Simulation summary

Formula	Space group	measured	Functional	Remark	Volume [Å³ per atom]
BiI3-type iron(III) chloride	-	volume 23.04 Å³/atom (diffraction)	rVV10	not the ground state	23.2
In3GaN4	Pm	-	GGA-PBE	-	14.9
MoSeTe	P-3m1	-	rev-vdW-DF2	-	22.9
ScAlIn2O6	R3	-	MACE-MPA-0 (machine-learned potential)	-	11.7
FeB-type titanium monosilicide	-	-	r²SCAN	-	14.7
Pt3Ni3Ge2Si	Pm	-	PET-OMat-S (machine-learned potential)	-	13.8
ScInGa2Al4O12	P1	-	GGA-PBEsol	-	10.8
Si2CGe	P63mc	-	optB88-vdW	-	15.7
rock-salt HfC	Fm-3m	-	r²SCAN	-	12.4
Ba3Sr2Ta2Nb2O15	P3m1	-	r²SCAN	-	14.0
GaAlTe2	P3m1	-	PBE+D3(BJ)	-	30.1
Ba2LaNbO6	C2/m	volume 15.61 Å³/atom (300 K, diffraction)	PET-OMAD-S (machine-learned potential)	-	16.1
AgSbS3	C2/m	-	GGA-PBEsol	-	23.8
EuPtAl2Ga	Fmm2	-	GGA-PBEsol	-	19.2
HfSSe	P3m1	-	PBE+D3(BJ)	-	23.0
LaY	P-6m2	-	GGA-PBEsol	-	32.8
WMo2S3Se3	Cm	-	PET-OMat-S+D3(BJ) (machine-learned potential)	-	18.7
iron sulfarsenide	P21/c	volume 14.62 Å³/atom (diffraction)	GGA-PBEsol	-	14.0
CdHgS2	R3m	-	GGA-PBEsol	-	25.1
silver(I) carbonate	P21/m	volume 12.57 Å³/atom (diffraction)	r²SCAN	-	12.5
NbSiAs	P4/nmm	volume 16.04 Å³/atom (diffraction)	MACE-MPA-0 (machine-learned potential)	-	16.4
Be2SeS	P-4m2	-	GGA-PBE	-	16.0
fcc copper	-	volume 11.60 Å³/atom (diffraction)	GGA-PBE	-	11.9
NaCl-type barium sulphide	-	volume 32.58 Å³/atom (diffraction)	PET-MAD-S 1.6 (machine-learned potential)	-	33.1
KRbHfCl6	F-43m	-	GGA-PBE	-	30.8
ZrSn2S3Se3	Cm	-	MACE-MPA-0+D3(BJ) (machine-learned potential)	-	24.1
Zr3Si	P42/n	-	r2SCAN+D3(BJ)	-	20.3
InGaTe2	I4/mcm	-	r²SCAN	-	30.9
Sb4SeS5	Cm	-	PBE+D3(BJ)	-	24.1
bismuth(III) sulfide	R-3m	Bi2S3 (Pnma): volume 24.91 Å³/atom (diffraction)	rev-vdW-DF2	-	26.1
Pb2STe	P3m1	-	GGA-PBEsol	-	29.8
Cs4Ba5Na3	Amm2	-	GGA-PBEsol	-	59.6